{"compound": "Cd₂Mn₂SeTe₃", "space_group": "P3m1", "method": "HSE03", "remark": "not the ground state", "net magnetic moment [μB/atom]": 1.25}
{"compound": "Pd₃Si₈Ti", "space_group": "Pm3̄m", "method": "GGA-PBEsol", "formation energy [eV/atom]": -0.20}
{"compound": "GeHf₂O₈Sn", "space_group": "Cmmm", "method": "evGW0@r²SCAN", "calculated smallest direct gap [eV]": 4.108}
{"compound": "GaTi₅", "space_group": "Cmmm", "method": "TM", "density of states within about 0.4 eV of the Fermi level [states/eV per atom]": 1.245}
{"compound": "Cu2HgSnSe2Te2", "space_group": "Fmm2", "method": "GGA-PBEsol", "density of states within about 0.2 eV of the Fermi level [states/eV per atom]": 0.107, "shear modulus (Hill average) [GPa]": 19.64, "Young's modulus (Hill average) [GPa]": 52.78, "Poisson's ratio (Hill average)": 0.344, "longitudinal speed of sound in a polycrystal [km/s]": 3.517, "transverse speed of sound in a polycrystal [km/s]": 1.716}
{"compound": "Co₃Ta₂V", "space_group": "R3̄m", "method": "PET-OMat-S (machine-learned potential)", "volume [Å³/atom]": 13.2}
{"compound": "AsCuFSr", "space_group": "P4/nmm", "system": "[100], [001] shear strain component = +1.12%", "method": "SevenNet-0 (machine-learned potential)", "lowest optical phonon at the zone centre (negative if imaginary) [cm⁻¹]": 56.12}
{"compound": "ordered Ti₀.₇₅Hf₀.₂₅Al₂", "space_group": "P3m1", "method": "GGA-PBEsol", "density of states within about 0.4 eV of the Fermi level [states/eV per atom]": 0.471, "shear modulus (Hill average) [GPa]": 88.15, "Young's modulus (Hill average) [GPa]": 212.2, "elastic constant C11 [GPa]": 251.9, "elastic constant C12 [GPa]": 51.25, "elastic constant C13 [GPa]": 59.73}
{"compound": "Mo₂NiPt", "space_group": "Cmmm", "method": "RPA@PBEsol", "remark": "doubtful: it includes the strain energy of another functional's geometry", "formation energy [eV/atom]": -0.13}
{"compound": "alpha-Pt₂Si", "system": "[110], [001] shear strain component = +5.4%", "method": "GGA-PBEsol", "remark": "without LO-TO splitting", "highest zone-center phonon frequency [cm-1]": 369}
{"compound": "TaTi₂W₂", "space_group": "I4/mmm", "system": "lattice fixed to that of TaW₂Mo₂", "method": "GGA-PBEsol", "resistivity times mean free path, ρλ (along c) [10⁻¹⁶ Ω m²]": 11.10}
{"compound": "B2 YCd", "space_group": "Pm-3m", "method": "r²SCAN", "density [g/cm³]": 6.405, "mean distance to the nearest neighbour [Å]": 3.236, "lattice constant a [Å]": 3.737, "mean distance from the Cd site to its 8 nearest neighbours [Å]": 3.236, "experimental value": "a = 3.719 Å (diffraction)"}
{"compound": "α-O₃SiSr", "system": "under biaxial strain of +0.8% in the (100) plane", "method": "rigid-ion Morse (force field)", "volume [Å³/atom]": 15.5, "experimental value": "unstrained O3SiSr (C2/c): volume 14.92 Å³/atom (293 K, diffraction)"}
{"compound": "Cr₃V₂", "space_group": "I4/mmm", "system": "under biaxial strain of -1% in the (110) plane", "method": "GGA-PBEsol", "density of states within about 0.2 eV of the Fermi level [states/eV per atom]": 0.626, "energy relative to the unstrained cell [meV/atom]": 2.777, "mean in-plane stress, positive in tension [GPa]": -3.696}
{"compound": "La₄O₁₂Ti₃", "space_group": "R3̄", "system": "under biaxial strain of -1.2% in the (112̄0) plane", "method": "GGA-PBEsol", "lowest optical phonon at the zone centre (negative if imaginary) [cm⁻¹]": 87.10, "mean electronic relative permittivity": 6.127, "long-wavelength refractive index (mean over directions)": 2.475}
{"compound": "Co₂P₂SSe", "space_group": "P2₁", "method": "r²SCAN", "density [g/cm³]": 5.812, "mean distance to the nearest neighbour [Å]": 2.221, "lattice constant a [Å]": 5.496, "lattice constant b [Å]": 5.498, "lattice constant c [Å]": 5.500, "β of the conventional cell [°]": 90.33}